Simulation summary

Within r2SCAN+SOC, NbMoAl$_6$ (P4/mmm) (pressurized to 16 GPa) is found to have a volume per atom of 14.0 Å³/atom. Pb$_2$SiSe$_4$ (P2$_1$/c) was studied in PET-OMAD-S (machine-learned potential), where its volume per atom equals 27.7 Å³/atom. When it is measured, the volume is 27.97 Å³/atom (diffraction). Within r²SCAN, rock-salt InN (Fm-3m) is found to have a volume per atom of 12.6 Å³/atom. In the lab, InN (P63mc) shows a volume of 15.39 Å³/atom (diffraction). MgPtAgGa (F$\bar{4}$3m) was studied in PBE, where its volume per atom equals 16.7 Å³/atom. YFe2B2 (I4/mmm) was studied in PBE, where its volume per atom equals 12.3 Å³/atom. Within PBE, HgCdSe2 (P3m1) is found to have a volume per atom of 30.2 Å³/atom. shandite-type Ni$_3$Sn$_2$S$_2$ ((10$\bar{1}$0) in-plane biaxial strain of -0.5%) was studied in PBEsol, where its volume per atom equals 15.7 Å³/atom. In the lab, unstrained Ni3Sn2S2 (R-3m) shows a volume of 16.25 Å³/atom (diffraction). Within PBEsol, FeCo$_2$Te$_4$ (C2/m) (pressurized to 5 GPa) is found to have a volume per atom of 18.7 Å³/atom. tin monocarbide (P6$_3$mc) was studied in PBEsol, where its volume per atom equals 15.9 Å³/atom. Within LAK, NbWGeSi$_3$ (Cm) is found to have a volume per atom of 14.6 Å³/atom. Within LDA, In2Al2N3As (Cm) (+2.4% uniaxial strain along [010]) is found to have a volume per atom of 15.1 Å³/atom. Within r²SCAN, InGa$_2$AlO$_6$ (Cm) is found to have a volume per atom of 11.2 Å³/atom. CoNi$_3$Si$_8$ (Pm$\bar{3}$m) ((111) in-plane biaxial strain of -0.5%) was studied in PET-OMat-S (machine-learned potential), where its volume per atom equals 13.0 Å³/atom. the indium gallium aluminum oxide InGaAl2O6 (Cm, #8) (ε_[100] = -2%, uniaxial) was studied in SevenNet-0 (machine-learned potential), where its volume per atom equals 10.9 Å³/atom. TaNbO$_5$ (Pm) was studied in optB88-vdW, where its volume per atom equals 14.0 Å³/atom. Within PBE+D3(BJ), beta-NaFeO2-type magnesium silicon nitride ((010) in-plane biaxial strain of -1.2%) is found to have a volume per atom of 10.4 Å³/atom.